According to LMBJ, Ni2SiO4 [Fd-3m] has a largest local magnetic moment (spin contribution) of 1.798 μ_B. In the lab, Ni2SiO4 (Pnma) shows an ordered moment of 2.08 μB (for Ni, the larger of two sites' moments, at 2 K, by neutron diffraction, on a powder). According to PBE0, Zn2BeMnO4 [I-42m] (on the lattice of MgBeZn2O4) has a largest local magnetic moment (spin contribution) of 4.220 μ_B. At the r2SCAN level, monoclinic wolframite-type WCuO4 [P2/c] (+1% biaxial strain in the (010) plane) (remark: not the ground state) shows a largest local magnetic moment (spin contribution) of 0.706 μ_B and an E_strain of 1.431 meV atom⁻¹. Experiment gives unstrained WCuO4 (P-1) an ordered moment of 0.67 μB (for Cu). At the PBEsol+SOC level, CrAs2 [Pnnm] (remark: not the ground state) shows a largest local magnetic moment (spin contribution) of 1.934 μ_B and a largest single-atom μ_orb (magnitude) of 0.008 μ_B. According to LDA, Mn5MgSSe5 [Cm] (on the lattice of Ca5MgSSe5) has a largest local magnetic moment (spin contribution) of 4.305 μ_B. According to DD-RSH-CAM, NiSiO3 [R-3] (-2.25% uniaxial strain along [0001], other dimensions held) has a largest local magnetic moment (spin contribution) of 1.835 μ_B. At the PBEsol+SOC level, hexagonal Gd2O3 [P-3m1] (+1.12% shear strain between [1-100] and [0001]) shows a largest local magnetic moment (spin contribution) of 6.736 μ_B and a largest single-atom μ_orb (magnitude) of 0.016 μ_B. According to r2SCAN, NiLiBr4 [I-4] has a largest local magnetic moment (spin contribution) of 1.704 μ_B. According to r2SCAN, Cu3UO4 [I4/mmm] has a largest local magnetic moment (spin contribution) of 0.923 μ_B. According to HSE06, Mn4HgS2Te3 [R3m] (remark: not the ground state) has a largest local magnetic moment (spin contribution) of 4.644 μ_B. At the optB88-vdW+U level, TaV2MoO6 [R3] (at 5 GPa) (remark: doubtful) shows a largest local magnetic moment (spin contribution) of 2.519 μ_B. At the HSE06 level, HgMn3S3Te [Pmm2] (remark: not the ground state) shows a largest local magnetic moment (spin contribution) of 4.569 μ_B.